compound	symmetry	system	method	volume [Å^3/atom]	experimental value
AlInYN₃	#4	-	MACE-MPA-0 (machine-learned potential)	14.6	-
Al₆CuIr	#187	at 5 GPa	MACE-MPA-0 (machine-learned potential)	14.8	-
HfTe₂	#194	-	DFT (LDA)	28.5	-
Co2ZnO3	C2/m	spins alternating (010) planes	vdW-DF-cx	9.4	-
K4SnS4	P-43m	-	revPBE	33.7	-
HgCd₅S₃Se₃	#8	+1% biaxial strain in the (001) plane	Stillinger-Weber (force field)	26.6	-
Ga₂Al₂AsPSb₂	#6	-	rSCAN	25.2	-
thortveitite-type Cd2As2O7	C2/m	-	MACE-MPA-0+D3(BJ) (machine-learned potential)	14.2	volume = 13.55 Å³/atom (293 K, diffraction)
Mg₂CaAs₂	#164	-	PBE+D4	23.4	volume = 23.26 Å³/atom (diffraction)
PbZnSeTe	P3m1	-	PET-MAD-S 1.6 (machine-learned potential)	33.9	-
wurtzite BN	-	-1% uniaxial strain along [11-20]	non-SCC DFTB (tight binding)	6.3	unstrained BN (F-43m): volume = 5.91 Å³/atom (diffraction)
ordered InAs₀.₅Sb₀.₅	#160	-	MACE-MPA-0 (machine-learned potential)	32.9	-
Sn₃Pb₃Ca₂	#115	-	DFT-PBEsol	27.3	-
Re₄Y₂SiGeC₂	#38	+0.8% biaxial strain in the (001) plane	SevenNet-0 (machine-learned potential)	16.1	-
Ti₂SrBaO₆	#225	+3% biaxial strain in the (001) plane	rigid-ion Morse (force field)	12.8	-
InSb	#123	-	RPBE	28.9	InSb (F-43m): volume = 33.98 Å³/atom (diffraction)
Ga₂BaAs₂	#14	-1.2% biaxial strain in the (001) plane	PET-OMat-S (machine-learned potential)	26.6	unstrained Ga2BaAs2 (P21/c): volume = 25.62 Å³/atom (200 K, diffraction)
TiHf₂SiO₈	#119	-1% biaxial strain in the (001) plane	PET-OMat-S+D3(BJ) (machine-learned potential)	11.3	-
Hf3ZrO8	Pmm2	at 4 GPa	DFT-PBEsol	10.8	-
Sr2Pd4As2SbP	P4mm	-	DFT-r2SCAN	20.3	-
Ni3PbSn	R-3m	-	DFT-PBE	16.5	-
ZrHfPb₂O₆	#123	-	MACE-MPA-0 (machine-learned potential)	14.6	-
MoNb	P4/mmm	-	PET-OMat-S (machine-learned potential)	17.3	-
ordered MgSe₀.₂₅Te₀.₇₅	#8	+3% biaxial strain in the (001) plane	PET-OMAD-S (machine-learned potential)	32.1	-